DFT results

## LiLa2CuO2S2 (space group P-4m2, no. 115), (100) biaxial strain, ε = +0.8%
HSE results
calculated Eg: 3.3 eV

## LaLuY2O6 (space group Pm, no. 6), +1% strain along [100], no Poisson relaxation
HSE results
calculated Eg: 5.4 eV

## Ca2VO4 (space group I4/mmm, no. 139)
PBEsol+DMFT results
calculated Eg: 0.0 eV

## HfTa2C2 (space group Immm)
HSE results
calculated Eg: 0.0 eV

## ordered P2Se0.5S0.5 (space group P-1, no. 2)
PBE0+SOC results
calculated Eg: 1.8 eV

## Ba2Nb2Se2OF2 (space group I4/mmm, no. 139)
PBEsol+SOC results
calculated Eg: 0.0 eV

## Zn2SiO4 (space group I-42d, no. 122), under 3 GPa
mTASK results
calculated Eg: 4.9 eV
experiment: Zn2SiO4 (willemite, R-3) at ambient pressure: band gap 5.4 eV

## AgZnInS3 (space group Cm, no. 8), fixed AgCdInS3 cell
HISS+SOC results
calculated Eg: 1.9 eV

## MgCaO2 (space group R-3m, no. 166)
DD-RSH-CAM results
calculated Eg: 7.8 eV

## Mg4PtAu3Sb4 (space group P-43m, no. 215)
GGA-PBEsol results
calculated Eg: 0.0 eV

## Ba3STe2 (space group P-3m1, no. 164)
GLLB-SC results
calculated Eg: 3.3 eV

## Ba2WO5 (space group Pnma, no. 62), +3.6% uniaxial deformation along [100]
HSE results
calculated Eg: 4.3 eV
experiment: unstrained Ba2WO5 (Pnma): band gap 3.9 eV (powder, UV-vis diffuse reflectance)

## LaBi4AgS8 (space group R3m, no. 160)
HSE results
calculated Eg: 2.0 eV

## Nb10MnRe (space group I4/mmm, no. 139)
PBEsol+DMFT results
calculated Eg: 0.0 eV

## Cs3Au2I (space group Immm, no. 71)
r²SCAN results
calculated Eg: 3.1 eV

## CSi3 (space group R3m)
rSCAN results
calculated Eg: 0.0 eV

## CuAu-I-type PtMn, -0.8% uniaxial deformation along [001]
HSE results
calculated Eg: 0.0 eV
experiment: unstrained PtMn (P4/mmm): band gap 0 eV (metallic, no gap)

## ordered Sn0.3Si0.7 (space group I-4m2, no. 119), (001) biaxial strain, ε = -0.5%
HSE12s results
calculated Eg: 0.0 eV

## VCrNi8 (space group P4/m, no. 83), (001) biaxial strain, ε = +1.2%
GGA-PBEsol results
calculated Eg: 0.0 eV

## Pd2GaSi (space group P4/mmm, no. 123)
SCAN+rVV10 results
calculated Eg: 0.0 eV

## SrPtGe3 (space group I4mm)
r²SCAN+SOC results
calculated Eg: 0.0 eV
experiment: band gap 0 eV (BaNiSn3 type, a metal, no gap)

## Hf3N4 (space group C2/m)
HSE results
calculated Eg: 1.9 eV
experiment: Hf3N4 (I-43d): band gap 1.8 eV (at an unstated temperature, by x-ray absorption and emission)

## CaZn2P2 (space group P-3m1, no. 164), +4.5% uniaxial deformation along [11-20]
GLLB-SC results
calculated Eg: 1.0 eV

## Hf2GaN (space group R-3m, no. 166)
BEEF-vdW results
calculated Eg: 0.0 eV

## NiPSe3 (space group C2/m, no. 12), (001) biaxial strain, ε = +3.6%
r²SCAN results
remark: not the ground state
calculated Eg: 0.5 eV
experiment: unstrained NiPSe3 (C2/m): optical gap 1.2 eV

## 8H-SiC (space group P63mc), -1.5% uniaxial strain along [0001]
DD-r²SCANH results
calculated Eg: 2.9 eV
experiment: unstrained SiC (8H, P63mc): band gap 2.86 eV (indirect, exciton gap)

## Hf2TiS2Se4 (space group P3m1, no. 156), (0001) biaxial strain, ε = -3%
rVV10 results
calculated Eg: 0.0 eV

## Ag2HgSiSe3Te (space group Cm, no. 8)
HSE results
calculated Eg: 0.8 eV

## TiS (space group P6_3/mmc, no. 194), (10-10) biaxial strain, ε = -1.6%
HSE results
calculated Eg: 0.0 eV

## AlBN2 (space group R3m, no. 160)
N12-SX results
calculated Eg: 4.2 eV

## Ca3SiO5 (space group P-43m, no. 215)
HSE results
calculated Eg: 4.9 eV

## GeSSe (space group P2_1/c, no. 14)
BEEF-vdW results
calculated Eg: 2.0 eV